compound & symmetry & system & method & remark & result & measured \\
\hline
HgCdSnS$_4$ & #82 & - & r²SCAN+rVV10 & - & shear modulus 16 GPa; Young's modulus 42 GPa & - \\
CsMn4O8 & Cm & - & r2SCAN & - & density 5.45 g/cm³; energy above competing phases 55 meV/atom; cohesive energy 4.81 eV/atom & - \\
NbCoSn & #216 & - & DD-r²SCANH with spin-orbit coupling & - & theoretical band gap 1.33 eV & - \\
In$_4$As$_3$Te(114) & #121 & - & r²SCAN+rVV10 & - & surface energy 0.48 J/m² & - \\
YAg2Zn2(AsO4)3 & I41/acd & (110) surface & r2SCAN & - & surface energy 0.80 J/m² & - \\
Tl4CaO3 & R-3m & - & r2SCAN & - & density 8.86 g/cm³; energy above competing phases 2 meV/atom; cohesive energy 3.68 eV/atom & - \\
Hf4C3 & Cmmm & - & r2SCAN & - & density 12.54 g/cm³; energy above competing phases 39 meV/atom; cohesive energy 7.90 eV/atom; states at Fermi level 0.39 per eV per atom & - \\
cubic perovskite RbPaO$_3$ & - & - & HSE06 & - & theoretical band gap 4.99 eV & - \\
AgIr$_3$S$_6$ & #12 & - & HSE06 & without LO-TO splitting & highest zone-center phonon frequency 456 cm⁻¹ & - \\
CoFeO$_2$(OH)$_2$ & #12 & - & r²SCAN+rVV10 & - & bulk modulus 132 GPa & - \\
Zr4Ni2N & Fd-3m & - & r2SCAN & - & theoretical band gap 0.00 eV & - \\
GaS & #12 & - & HSE06+D3 & - & volume 21.2 Å³ per atom & GaS (P63/mmc): volume 21.57 Å³/atom (diffraction) \\